* Rb<sub>2</sub>AlB<sub>3</sub>O<sub>7</sub> (P2<sub>1</sub>/c), temperature: 300: r2SCAN share of the heat-carrying phonons' scattering that is by four-phonon collisions at 300 K by the Boltzmann equation in r2SCAN 31 %, free path beyond which half of the heat is carried at 300 K by the Boltzmann equation in r2SCAN 1.0 nm
* BaRhN (P4/mmm): r2SCAN+D3 volume 21 Å³/atom
* YIr (Pnma): r2SCAN volume 22 Å³/atom [measured: YIr (Pm-3m): volume 19.65 Å³/atom (diffraction)]
* Ti<sub>2</sub>GaN (P6<sub>3</sub>/mmc): r2SCAN density 5.78 g/cm³, energy above competing phases -41 meV/atom, cohesive energy 5.57 eV/atom, states at Fermi level 0.41 per eV per atom [measured: density 5.75 g/cm³ (theoretical density from lattice parameters)]